Simulation summary

rhombohedral LiMnAs (R-3m) was studied in r2SCAN meta-GGA, where its atomic volume equals 18 Å3/atom. In the lab, LiMnAs (P4/nmm) shows a volume of 18.72 Å³/atom (diffraction).
Within r2SCAN meta-GGA, tetragonal Pt4Ag5 (I4/mmm) is found to have an atomic volume of 16 Å3/atom.
Within r2SCAN meta-GGA, trigonal TlTiTaSe4 (P3m1) is found to have an atomic volume of 23 Å3/atom.
Within DFT (PBEsol), orthorhombic YPd2Be3 (Pmmm) is found to have an atomic volume of 13 Å3/atom.
tetragonal TiMo2Sn (I4/mmm) was studied in r2SCAN meta-GGA, where its atomic volume equals 17 Å3/atom.
Within r2SCAN+rVV10, alpha-mercurous molybdate (C2/c) is found to have an atomic volume of 16 Å3/atom.
hexagonal YPt2B (P6_222) was studied in r2SCAN meta-GGA, where its atomic volume equals 16 Å3/atom.
rhombohedral Sn4As3 (R-3m) was studied in r2SCAN+rVV10, where its atomic volume equals 25 Å3/atom. As measured, it has a volume of 24.76 Å³/atom (diffraction).
Within r2SCAN meta-GGA, GaOF (Pmn21) is found to have an atomic volume of 10 Å3/atom.
orthorhombic CaZnNI (Pnma) was studied in r2SCAN meta-GGA, where its atomic volume equals 25 Å3/atom.
hexagonal KHgBi (P6_3/mmc) was studied in r2SCAN+rVV10, where its atomic volume equals 36 Å3/atom.
Within r2SCAN meta-GGA, orthorhombic La3Al2Si2 (Immm) is found to have an atomic volume of 26 Å3/atom.
Within r2SCAN+rVV10, rhombohedral Tl3BaInI6 (R3c) is found to have an atomic volume of 43 Å3/atom.
Within r2SCAN meta-GGA, orthorhombic BaCa2TiO5 (Immm) is found to have an atomic volume of 14 Å3/atom.
Within r2SCAN meta-GGA, orthorhombic Tl5Sn3 (Cmcm) is found to have an atomic volume of 32 Å3/atom.
Within r2SCAN meta-GGA, monoclinic CaAlSiN3 (CASN) (Cc) is found to have an atomic volume of 12 Å3/atom.
Ga4Te7Cl2 (P2/m) was studied in r2SCAN+rVV10, where its atomic volume equals 31 Å3/atom.
Within r2SCAN meta-GGA, Co2P (Fm-3m) is found to have an atomic volume of 11 Å3/atom. In the lab, Co2P (Pnma) shows a volume of 10.92 Å³/atom (diffraction).
Within r2SCAN+rVV10, orthorhombic Cs2S2 (dicesium disulfide) (Immm) is found to have an atomic volume of 41 Å3/atom. When Cs2S2 (Immm) is measured, the volume is 43.97 Å³/atom (diffraction).
Hg2S3O10 (P2/c) was studied in r2SCAN meta-GGA, where its atomic volume equals 16 Å3/atom.
hexagonal Pt2H (P-6m2) was studied in r2SCAN+rVV10, where its atomic volume equals 12 Å3/atom.
Within r2SCAN meta-GGA, tetragonal K2CoH5 (P4/mmm) is found to have an atomic volume of 14 Å3/atom.
orthorhombic VNi2Ir (Pmmn) was studied in r2SCAN meta-GGA, where its atomic volume equals 12 Å3/atom.
Within r2SCAN+rVV10, cubic LiSr2TcH6 (Fm-3m) is found to have an atomic volume of 11 Å3/atom.
Within r2SCAN meta-GGA, A15 Nb3In is found to have an atomic volume of 19 Å3/atom. In the lab, Nb3In (Pm-3n) shows a volume of 18.64 Å³/atom (diffraction).
Within r2SCAN meta-GGA, LiScF4 (P2/c) is found to have an atomic volume of 11 Å3/atom.
cubic YMgCdIn (F-43m) was studied in DFT (PBEsol), where its atomic volume equals 23 Å3/atom.
rhombohedral LiLa2SbO6 (R-3) was studied in DFT (PBEsol), where its atomic volume equals 12 Å3/atom. In experiments on LiLa2SbO6 (P21/c), the volume is 12.81 Å³/atom (diffraction).
rhombohedral BiCl3 (bismuth chloride) (R32) was studied in r2SCAN+D4, where its atomic volume equals 29 Å3/atom. Experiment gives BiCl3 (Pna21) a volume of 27.58 Å³/atom (diffraction).
RbClO4 (I41/amd) was studied in r2SCAN meta-GGA, where its atomic volume equals 16 Å3/atom. As measured, RbClO4 (Pnma) has a volume of 16.82 Å³/atom (diffraction).
pilsenite (Bi4Te3) was studied in r2SCAN+rVV10, where its atomic volume equals 35 Å3/atom. Experimentally, Bi4Te3 (R-3m) has a volume of 34.22 Å³/atom (diffraction).
CoNbO4 (I41md) was studied in r2SCAN+U, where its atomic volume equals 10 Å3/atom. Experimentally, CoNbO4 (C2/m) has a volume of 11.76 Å³/atom (diffraction).